First-principles data

Ca3La3Sn2 (Pmmm) by PET-MAD-S 1.6 (machine-learned potential) -> E_f -0.48 eV/atom
BPS4 (I222), +2.4% biaxial strain in the (001) plane by rev-vdW-DF2 (remark: without LO-TO splitting) -> highest-frequency Γ mode without LO–TO splitting 694 cm^-1
B4Cr3MnNi2 (Cmcm) by PBE -> unit-cell edge length a 2.988 Å, lattice parameter b 9.438 Å, cell length c 12.50 Å
MoNb2CN2 (P-6m2) by PBE (remark: doubtful: it includes the strain energy of another functional's geometry) -> E_f -0.65 eV/atom
AuInO4Sn (Pmc21) by r2SCAN -> ρ 8.865 g cm⁻³, mean NN distance 2.075 Å, unit-cell edge length a 3.200 Å, lattice parameter b 5.853 Å, cell length c 9.892 Å, ⟨d⟩ from the Au site to its 3 NNs 2.331 Å
CuPt-ordered GaInP2 (R3m) by HSE06@PBE -> calculated lowest direct band-gap energy E_dir 1.443 eV [lab value: band gap = 1.85 eV (CuPt-ordered, 298 K, ordered alloy, smallest gap observed)]
HfNbO4 (P-4m2) by r2SCAN -> near-Fermi-level density of states (DOS, window half-width ≈ 0.2 eV) 0.678 states/eV per atom
Ge3Si (P3m1) by MACE-MPA-0 (machine-learned potential) -> cell volume per atom 22.6 Å³/atom
EuPdSb (Pnma) by PBE+U -> E_f -0.92 eV/atom
HgS2Zn (P3m1) by Stillinger-Weber (force field) -> K0 87 GPa
S8VW3 (P-6m2) by r2SCAN (remark: doubtful: it includes the strain energy of another functional's geometry) -> E_f -0.93 eV/atom
rutile iridium oxide, uniaxial [001] strain of -1.5% by PET-OMat-S (machine-learned potential) -> cell volume per atom 10.9 Å³/atom [lab value: unstrained IrO2 (P42/mnm): volume = 10.68 Å³/atom (diffraction)]